1. BiAs7Se12 [Pm, #6]: LC-ωPBE theoretical smallest direct gap 4.796 eV
2. ZnCa3O4 [Amm2, #38]: HSE06 theoretical smallest direct gap 3.949 eV, median energy of the optical transitions 10.08 eV
3. ordered SnSe0.25S0.75 [Pm, #6], (010) in-plane biaxial strain of -3.6%: N12 theoretical smallest direct gap 0.705 eV [expt.: SnSe0.25S0.75 (alloy, orthorhombic, Pnma): smallest direct gap 1.2 eV (film, UV-Vis transmission)]
4. PbBa3S4 [P4/mmm, #123]: DD-PBE0 theoretical smallest direct gap 2.269 eV
5. PdGeS [Pca21, #29], (010) in-plane biaxial strain of +0.75%: r2SCAN theoretical smallest direct gap 0.645 eV
6. Na3TaF8 [C2/c], at 6 GPa: PBEsol theoretical smallest direct gap 5.278 eV
7. ordered CsRbAuP0.5As0.5 [Pm, #6]: RS-DDH theoretical smallest direct gap 1.657 eV
8. AsOF [Cc, #9], (100) in-plane biaxial strain of +1%: DD-r2SCANH theoretical smallest direct gap 7.559 eV